Computed values

With AM05, we obtain for cubic aluminum antimonide a volume of 29 Å³ per atom. Experimentally, AlSb (F-43m) has a volume of 28.86 Å³/atom (diffraction).
Calculations on sphene (calcium titanium silicate) (space group C2/c) with SCAN yield a lattice constant a of 6.556 Å, a lattice constant b of 8.679 Å, a lattice constant c of 7.019 Å and a cell angle β of 113.79 degrees.
Calculations on R-phase bismuth ferrite with rev-vdW-DF2 yield an elastic constant C33 of 141 GPa, an elastic constant C44 of 35.6 GPa and an elastic constant C66 of 44.4 GPa. In the lab, it shows a C44 of 40 GPa (by acoustic pump-probe spectroscopy, on a single crystal).
With BLYP, we obtain for rock salt titanium nitride (remark: without LO-TO splitting) a top optical phonon of 469 cm⁻¹.
With PET-MAD (a learned potential that was trained on r²SCAN), at its own relaxed structure and not DFT's, we obtain for alpha-beryllium chloride (space group Ibam) an energy of formation of -1.6 eV per atom. In experiments on it, the formation enthalpy is -489.9 kJ/mol, or -1.692 eV/atom (α', 298 K).
With vdW-DF2, we obtain for rock salt iron(II) oxide a spin moment of Fe of 3.37 μB. Experimentally, it has an ordered moment of 4.03 μB (for Fe, for the composition Fe₀.₉₉O, at 8 K, by neutron diffraction, on a powder).
Calculations on hcp terbium (space group P63/mmc) with vdW-DF2 yield a lattice constant a of 3.678 Å and a lattice constant c of 5.769 Å. Measurements on it find a = 3.6, c = 5.69 Å (293 K).
Calculations on O6RbScSe2 (space group P63mc) with r²SCAN0 yield a calculated least direct gap of 7.11 eV. In the lab, it shows an optical gap of 4.9 eV (298 K, UV-vis diffuse reflectance).
Calculations on rock salt strontium oxide with r²SCAN+D3 yield a lattice constant a of 5.139 Å. In experiments on it, a = 5.156 Å (cubic).
With BEEF-vdW, we obtain for wolframite-type MgWO4 (space group P2/c) an energy of formation of -2.5 eV per atom. When MgWO4 (P2/c) is measured, the formation enthalpy is -1517 kJ/mol, or -2.621 eV/atom (298 K, Kubaschewski's thermochemical tables).
With optB86b-vdW, we obtain for Ca3LiO6Os (space group R-3c) a calculated least direct gap of 0.74 eV.
With BLYP, we obtain for Pb2NbO2(SeO3)2Cl (space group P21) a calculated least direct gap of 2.57 eV.